Calculated properties

We ran r²SCAN on a (0001)-cut slab of Mo1 V4 (approximately 9 Å thick, {111} in cubic notation, with niobium replacing the outermost vanadium) and found that its work function is 3.1 eV.

When the Mo2 Ta1 W2 (10-11) surface (R-3m) (thickness t = 11.2 Å) is calculated with LDA, the work function is 3.5 eV.

When the (110) surface of MgHf2In3 (P4/mmm) (8.8 Å film) is calculated with GGA-PBEsol, the work function is 4.0 eV.

When the Ca5 La1 N4 (100) surface (C2/m) (thickness t = 7.6 Å) is calculated with LDA, the work function is 3.2 eV.

We ran r2SCAN+D3(BJ)-ATM on the Cu6 Pd1 Pt5 (001) surface (P2/m) (thickness t = 13.0 Å) and found that its work function is 5.3 eV.

When the Ir2 Ni1 O6 (001) surface (P42/mnm) (thickness t = 13.9 Å) is calculated with GGA-PBEsol, the work function is 5.9 eV.

We ran r²SCAN on the La6 Ni1 Sn2 (111) surface (Fm-3m) (thickness t = 11.7 Å) and found that its work function is 2.7 eV.

When the (110) surface of Ti2TaMn (P4/mmm) (12.6 Å film) is calculated with rev-vdW-DF2, the work function is 4.6 eV.

When the Cr1 N4 Ti3 (11-20) surface (R-3m) (thickness t = 7.4 Å) is calculated with v2-sregTM (remark: doubtful), the work function is 3.5 eV.

We ran GGA-PBEsol on the Cu1 Pd3 (111) surface (Pm-3m) (thickness t = 11.0 Å) and found that its work function is 5.3 eV.

We ran HSE06 on the ordered TiTa0.5Nb1.5 (010) surface (P-1) (thickness t = 16.0 Å) and found that its work function is 3.6 eV.

When IrSi (Pnma) is measured, the work function is 5.08 eV (photoemission in UHV). We ran vdW-DF-cx on the MnP-type IrSi (110) surface (thickness t = 9.8 Å) and found that its work function is 5.0 eV.

We ran v2-sregTM on the (10-10) surface of TiPdGe (P63mc) (10.9 Å film) and found that its work function is 4.8 eV.

We ran WC on Pb_Ga in a sheet of Ga1 In3 S1 Se3 (1/4 substitution) and found that its work function is 5.0 eV.

When the Ag4 Au5 Zn1 (101) surface (P4/mmm) (thickness t = 11.4 Å) is calculated with r2SCAN+SOC, the work function is 4.6 eV.

When the Ag1 Ba5 Zn4 (110) surface (P4/mmm) (thickness t = 11.3 Å) is calculated with LDA, the work function is 1.2 eV.

We ran HSE06 on the Cu1 Sn2 Sr1 (001) surface (Cmcm) (thickness t = 4.5 Å) and found that its work function is 3.8 eV.

When the Ba1 Cu2 Si1 (10-10) surface (P63/mmc) (thickness t = 3.6 Å) is calculated with r2SCAN+SOC (remark: doubtful), the work function is 3.0 eV.

We ran HSE06 on the (110) surface of Au5Zn2Al2 (C2/m) (8.2 Å film) and found that its work function is 4.5 eV.

When the Co2 Hf1 P2 (11-20) surface (P-3m1) (thickness t = 12.7 Å) is calculated with rMS-RPBEl, the work function is 4.3 eV.

We ran HSE12s on a (001)-cut slab of Ag8 Y3 (approximately 11 Å thick, {210} in cubic notation, with lithium replacing the outermost silver) and found that its work function is 3.1 eV.

When the Mn1 Ti1 W2 (110) surface (F-43m) (thickness t = 4.3 Å) is calculated with BLYP, the work function is 3.6 eV.

When a (010)-cut slab of Fe1 Mn5 (~11 Å thick) is calculated with GGA-PBEsol (remark: doubtful), the work function is 4.8 eV.

We ran r²SCAN on the (001) surface of Au8ZnAl2 (P-1) (13.2 Å film) and found that its work function is 4.9 eV.